DFT results

Calculations on GaB2N3 (#12) with r2SCAN+rVV10 yield a calculated density of 3.540 g/cm3, a mean distance to the closest neighbouring atom of 1.493 Å, a cell parameter a of 13.75 Å, a unit-cell edge length b of 2.673 Å, a cell parameter along the c axis of 8.120 Å and a conventional unit-cell parameter β of 123.0 deg. With DFT-PBEsol, we obtain for ordered HgTe0.5S0.5 (#166) a calculated density of 9.804 g/cm3, a mean distance to the closest neighbouring atom of 2.829 Å, a cell parameter a of 4.035 Å, a cell parameter along the c axis of 20.21 Å and a mean bond length between the Hg site and its 6 nearest neighbours of 2.878 Å. With DFT-PBEsol, we obtain for ordered PbSe0.5Te0.5 (#166) a calculated density of 8.370 g/cm3, a mean distance to the closest neighbouring atom of 3.101 Å, a cell parameter a of 4.434 Å, a cell parameter along the c axis of 21.71 Å and a mean bond length between the Pb site and its 6 nearest neighbours of 3.136 Å. With DFT-PBEsol, we obtain for elpasolite Cs2NaBiBr6 a calculated density of 4.414 g/cm3, a mean distance to the closest neighbouring atom of 3.070 Å, a cell parameter a of 11.37 Å and a mean bond length between the Na site and its 6 nearest neighbours of 2.857 Å. Calculations on ordered Sn0.5Ge0.5O2 (#88) with DFT-PBE yield a calculated density of 6.548 g/cm3, a mean distance to the closest neighbouring atom of 1.860 Å, a cell parameter a of 4.864 Å, a cell parameter along the c axis of 10.95 Å and a mean bond length between the Sn site and its 8 nearest neighbours of 2.228 Å. With DFT-PBEsol, we obtain for Ruddlesden-Popper Ba2PbO4 (I4/mmm) (remark: doubtful) a calculated density of 7.316 g/cm3. When Ba2PbO4 (I4/mmm) is measured, the density is 7.34 g/cm³ (tetragonal). Calculations on PbCaRuO4 (I4mm) with DFT-PBEsol yield a calculated density of 7.521 g/cm3, a mean distance to the closest neighbouring atom of 2.068 Å, a cell parameter a of 3.811 Å, a cell parameter along the c axis of 12.54 Å and an average distance from the Pb site to its first coordination shell of 2.239 Å. With DFT-PBEsol, we obtain for rock-salt stannous sulfide (#225) a calculated density of 5.296 g/cm3, a mean distance to the closest neighbouring atom of 2.870 Å, a cell parameter a of 5.740 Å and a mean bond length between the S site and its 6 nearest neighbours of 2.870 Å. In the lab, it shows a = 5.8 Å (diffraction). In the lab, SnS (herzenbergite, Pnma) shows a density of 5.2 g/cm³ (from X-ray cell). Calculations on Co3Ga2Sn2 (Cm) with DFT-PBE yield a calculated density of 8.028 g/cm3, a mean distance to the closest neighbouring atom of 2.469 Å, a cell parameter a of 11.89 Å, a unit-cell edge length b of 3.974 Å, a cell parameter along the c axis of 5.082 Å and a conventional unit-cell parameter β of 107.4 deg. Calculations on hcp elemental tin with DFT-r2SCAN yield a calculated density of 7.294 g/cm3, a mean distance to the closest neighbouring atom of 3.321 Å, a cell parameter a of 3.418 Å, a cell parameter along the c axis of 5.342 Å and a mean bond length between the Sn site and its 12 nearest neighbours of 3.369 Å. Measurements on Sn (white tin, I41/amd) find a density of 7.29 g/cm³ (288 K). Calculations on AgCuSn (#107) with DFT-PBEsol yield a calculated density of 9.347 g/cm3, a mean distance to the closest neighbouring atom of 2.739 Å, a cell parameter a of 3.513 Å, a cell parameter along the c axis of 8.355 Å and a mean bond length between the Sn site and its 14 nearest neighbours of 3.034 Å. With DFT-PBE, we obtain for B2 LuMg (#221) a calculated density of 6.377 g/cm3, a mean distance to the closest neighbouring atom of 3.230 Å, a cell parameter a of 3.730 Å and a mean bond length between the Mg site and its 8 nearest neighbours of 3.230 Å. Experiment gives it a = 3.727 Å (CsCl type, 298 K).